{"compound": "MnPt3", "space_group": "Pm-3m", "system": "on the lattice of MnCo3", "observed": "unstrained MnPt3 (Cu3Au type, Pm-3m): saturation moment per atom = 1.01 μB (0 K, ordered state)", "method": "r2SCAN+rVV10", "net moment [μB/atom]": 0.99}
{"compound": "TiMn3Ag2O8", "space_group": "Cmc2_1", "method": "r2SCAN", "net moment [μB/atom]": 0.79}
{"compound": "MoVS2Te2", "space_group": "P3m1", "method": "LDA", "net moment [μB/atom]": 0.09}
{"compound": "MnWSb2", "space_group": "P-3m1", "system": "at 3 GPa", "method": "LAK", "net moment [μB/atom]": 0.86}
{"compound": "FeNi", "space_group": "Pm-3m", "observed": "Fe0.5Ni0.5 (alloy, Fm-3m): saturation moment per atom = 1.69 μB (experimental value quoted from Swartzendruber et al.)", "method": "r2SCAN", "net moment [μB/atom]": 1.89}
{"compound": "CuFeRh2F12", "space_group": "P-1", "method": "r2SCAN", "net moment [μB/atom]": 0.44}
{"compound": "MnFe2Ni9", "space_group": "P4/mmm", "system": "+2.25% biaxial strain in the (001) plane", "method": "RPBE", "net moment [μB/atom]": 1.23}
{"compound": "V2PBr", "space_group": "Amm2", "system": "at 10 GPa", "method": "HSE06", "net moment [μB/atom]": 0.00}
{"compound": "Mn2PCl", "space_group": "P4mm", "method": "r2SCAN", "net moment [μB/atom]": 0.00}
{"compound": "Fe3Co3Pt2", "space_group": "Pmmm", "system": "+2.25% uniaxial strain along [100], other dimensions held", "method": "LDA", "net moment [μB/atom]": 1.65}
{"compound": "Ni2P2S3Se3", "space_group": "R3", "method": "optB88-vdW", "net moment [μB/atom]": 0.00}
{"compound": "FePO3", "space_group": "R3m", "method": "mBJ", "net moment [μB/atom]": 0.00}
{"compound": "TlVO2", "space_group": "P2_12_12_1", "method": "PBE+U", "net moment [μB/atom]": 0.50}
{"compound": "samarium(II) telluride (SmTe)", "space_group": "Fm-3m", "method": "LDA", "net moment [μB/atom]": 2.95}
{"compound": "Ta3VO8", "space_group": "Cmmm", "method": "PBE", "net moment [μB/atom]": 0.27}
{"compound": "Rb2NiSn2O6", "space_group": "C222_1", "method": "r2SCAN", "net moment [μB/atom]": 0.18}